W3Ni2Al4 in C222 | EAM (force field) | cell volume per atom 16.0 Å^3/atom
monoclinic WO3 in P2_1/c, pressurized to 2 GPa | PET-MAD-S 1.6 (machine-learned potential) | cell volume per atom 13.0 Å^3/atom; vs expt.: WO3 (P21/c) at ambient pressure: volume 13.24 Å³/atom (diffraction)
TmAu in Pm-3m | PBE+D3+U | cell volume per atom 22.7 Å^3/atom; vs expt.: volume 21.80 Å³/atom (diffraction)
Pd2GeSi in P21, -1.2% biaxial strain in the (001) plane | PBEsol | cell volume per atom 14.9 Å^3/atom
MgZn3S2Se2 in P3m1 | rSCAN | cell volume per atom 21.9 Å^3/atom
Sn5Ge4Si in Cm | GFN1-xTB (tight binding) | cell volume per atom 28.0 Å^3/atom
Al3B5N8 in Pmm2, pressurized to 1 GPa | rev-vdW-DF2 | cell volume per atom 10.0 Å^3/atom
WReS4 in P-3m1 | PBE+D3(BJ) | cell volume per atom 17.1 Å^3/atom
wurtzite SiC | WC | cell volume per atom 10.5 Å^3/atom; vs expt.: volume 10.34 Å³/atom (diffraction)
AgCuSe in P4/nmm, +1.5% uniaxial deformation along [110] | PET-OMAD-S (machine-learned potential) | cell volume per atom 16.9 Å^3/atom; vs expt.: unstrained AgCuSe (Pmmn): volume 17.57 Å³/atom (diffraction)
Zn2SSe in P-4m2 | PBE | cell volume per atom 21.8 Å^3/atom
CoNi3Si8 in Cmmm, under biaxial strain of +2% in the (001) plane | PBE | cell volume per atom 13.5 Å^3/atom
Fe3PdPt3Ni5 in Pmmm | EAM (force field) (remark: doubtful: it relaxed to a cell whose proportions differ from the given one's by over 8%) | cell volume per atom 12.1 Å^3/atom
Y3Ti3Al2C2 in P4mm | PET-OMat-S (machine-learned potential) | cell volume per atom 18.8 Å^3/atom
Hg6S5Se in P3m1 | PBEsol | cell volume per atom 26.1 Å^3/atom
GaSbP6 in R3m, -1% biaxial strain in the (0001) plane | PBEsol | cell volume per atom 18.6 Å^3/atom